Calculated properties

At the r2SCAN0 level, Re5La3O22 [R-3] (remark: without LO-TO splitting) shows a highest Γ-point phonon frequency of 1149 cm^-1.
According to DFT-r2SCAN, scandium tantalate (ScTaO4) [P-42_1m] (remark: without LO-TO splitting) has a highest Γ-point phonon frequency of 857 cm^-1.
According to DFT-r2SCAN, Li5Al10Nb3V2N20 [P21] (remark: without LO-TO splitting) has a highest Γ-point phonon frequency of 923 cm^-1.
At the DFT-HSE06 level, NbTiCuO5 [P2_1] (remark: without LO-TO splitting) shows a highest Γ-point phonon frequency of 954 cm^-1.
At the r2SCANh level, NaTiOF3 [Ama2] (remark: without LO-TO splitting) shows a highest Γ-point phonon frequency of 713 cm^-1.
At the r2SCAN+U level, beta-copper(II) orthovanadate (remark: without LO-TO splitting) shows a highest Γ-point phonon frequency of 913 cm^-1.
According to DFT-r2SCAN, Ti3La4O12 [R-3] (remark: without LO-TO splitting) has a highest Γ-point phonon frequency of 756 cm^-1.
At the DFT-r2SCAN level, MgPb4S5 [I4/m] (remark: without LO-TO splitting) shows a highest Γ-point phonon frequency of 243 cm^-1.
According to r2SCAN+U, V5MnO12 [P2/c] (remark: without LO-TO splitting) has a highest Γ-point phonon frequency of 830 cm^-1.
According to DFT-PBEsol, Be2LiNa3F8 [C2/c] (remark: without LO-TO splitting) has a highest Γ-point phonon frequency of 906 cm^-1.
According to r2SCAN+U+rVV10, AlCu2O3 [Pmmn] (remark: without LO-TO splitting) has a highest Γ-point phonon frequency of 908 cm^-1.
At the HSEsol level, Zn2Mg5LiRbTe8 [Cm] (remark: without LO-TO splitting) shows a highest Γ-point phonon frequency of 367 cm^-1.
According to DFT-r2SCAN, gadolinium pyrosilicate (Gd2Si2O7) [C2/m] (remark: without LO-TO splitting) has a highest Γ-point phonon frequency of 1064 cm^-1.
According to DFT-r2SCAN, SrBe2Si2O7 [Pmn21] (remark: without LO-TO splitting) has a highest Γ-point phonon frequency of 1059 cm^-1.
According to r2SCANh, Sc2PbO4 [Pnma] (remark: without LO-TO splitting) has a highest Γ-point phonon frequency of 637 cm^-1.
At the DFT-r2SCAN level, PbCl2-type calcium fluoride (remark: without LO-TO splitting) shows a highest Γ-point phonon frequency of 426 cm^-1. Experimentally, CaF2 (fluorite, Fm-3m) has a highest zone-centre phonon of 323 cm⁻¹ (single crystal, 300 K, Raman spectroscopy).